Simulation summary

## Rh3Nb2Ta (#123)
SG4 results
minimum optical phonon frequency ω_min at the Γ point (imaginary modes negative): 82.01 cm⁻¹

## Mg2ScSn (P4/mmm)
DFT (r2SCAN) results
minimum optical phonon frequency ω_min at the Γ point (imaginary modes negative): 142.8 cm⁻¹

## Cd5SSe3Te (R3m), at 4 GPa
PET-OMAD-S (machine-learned potential) results
minimum optical phonon frequency ω_min at the Γ point (imaginary modes negative): 13.16 cm⁻¹

## Sn2TiS6 (C2/m)
rev-vdW-DF2 results
minimum optical phonon frequency ω_min at the Γ point (imaginary modes negative): -112.7 cm⁻¹

## Cd2Ni3Si (R-3m), on the lattice of Mg2Ni3Si
DFT-PBEsol results
minimum optical phonon frequency ω_min at the Γ point (imaginary modes negative): 118.7 cm⁻¹

## Ca3WO6 (P21/c), -1.2% biaxial strain in the (100) plane
PET-OMat-S (machine-learned potential) results
minimum optical phonon frequency ω_min at the Γ point (imaginary modes negative): 80.47 cm⁻¹

## BaSrAgBi (F-43m), +4.5% biaxial strain in the (111) plane, other dimensions held
hybrid DFT (HSE06) results
minimum optical phonon frequency ω_min at the Γ point (imaginary modes negative): 40.84 cm⁻¹

## Ba2AgO4 (I4/mmm)
DFT-PBEsol results
minimum optical phonon frequency ω_min at the Γ point (imaginary modes negative): 87.64 cm⁻¹
phonon resistivity ρph perpendicular to c at room temperature: 16.89 micro-ohm cm
λep: 0.230
mean free path le of conduction electrons at room temperature: 12.87 nm

## InBiZnS4 (#74)
DFT-PBEsol results
minimum optical phonon frequency ω_min at the Γ point (imaginary modes negative): 28.89 cm⁻¹

## Zn3Zr4Nb (#123)
DFT-PBEsol results
minimum optical phonon frequency ω_min at the Γ point (imaginary modes negative): 72.99 cm⁻¹
phonon resistivity ρph perpendicular to c at room temperature: 41.66 micro-ohm cm
300 K lattice-scattering resistivity along c: 119.5 micro-ohm cm
λep: 0.695
mean free path le of conduction electrons at room temperature: 2.804 nm

## NdCsO2 (#166), 4 GPa
DFT-PBEsol results
minimum optical phonon frequency ω_min at the Γ point (imaginary modes negative): 54.22 cm⁻¹

## Bi4Ir4Se3S (#146)
DFT-PBEsol results
minimum optical phonon frequency ω_min at the Γ point (imaginary modes negative): 78.30 cm⁻¹

## InSc2N3 (#71), (010) plane strained biaxially by +1.6%
DFT-PBEsol results
minimum optical phonon frequency ω_min at the Γ point (imaginary modes negative): 122.1 cm⁻¹
Tr(κL)/3 at room temperature: 10.98 W m⁻¹ K⁻¹
average lattice thermal conductivity of the isotopically pure crystal at room temperature: 10.99 W m⁻¹ K⁻¹

## PbGe3 (#160)
DFT (r2SCAN) results
minimum optical phonon frequency ω_min at the Γ point (imaginary modes negative): 28.77 cm⁻¹

## GaIn5Se3S3 (#156)
HSE06+D3(BJ) results
minimum optical phonon frequency ω_min at the Γ point (imaginary modes negative): 18.93 cm⁻¹

## tin selenide (#139), 2 GPa
r2SCAN+rVV10 results
minimum optical phonon frequency ω_min at the Γ point (imaginary modes negative): 35.79 cm⁻¹

## Zn2HgCdTe4 (#8), ε_[100] = -1%, uniaxial
PET-OMat-S (machine-learned potential) results
minimum optical phonon frequency ω_min at the Γ point (imaginary modes negative): 24.47 cm⁻¹

## hafnium diphosphide (#191)
rev-vdW-DF2 results
minimum optical phonon frequency ω_min at the Γ point (imaginary modes negative): 88.84 cm⁻¹

## CdCu2SiSe4 (#31), ε_[010] = +1%, uniaxial
DFT (r2SCAN) results
minimum optical phonon frequency ω_min at the Γ point (imaginary modes negative): 41.31 cm⁻¹

## InScS2 (#194)
hybrid DFT (HSE06) results
minimum optical phonon frequency ω_min at the Γ point (imaginary modes negative): 31.33 cm⁻¹

## germanium dioxide (#46), ε_[100] = +1%, uniaxial
DFT-PBEsol results
minimum optical phonon frequency ω_min at the Γ point (imaginary modes negative): 74.54 cm⁻¹
average electronic part of the relative permittivity: 2.479
orientationally averaged refractive index in the long-wavelength limit: 1.575
lab value: unstrained GeO2 (P42/mnm): electronic permittivity = 4.1 (in the basal plane); unstrained GeO2 (quartz, P3121): refractive index = 1.735

## AlPt2Sc3 (#71), (001) plane strained biaxially by -1%
DFT (r2SCAN) results
minimum optical phonon frequency ω_min at the Γ point (imaginary modes negative): 61.05 cm⁻¹

## ZnBaGe (#194)
DFT-PBEsol results
minimum optical phonon frequency ω_min at the Γ point (imaginary modes negative): 64.59 cm⁻¹

## Sn4CuPd2 (#166), 2 GPa
PET-OMAD-S (machine-learned potential) results
minimum optical phonon frequency ω_min at the Γ point (imaginary modes negative): 60.93 cm⁻¹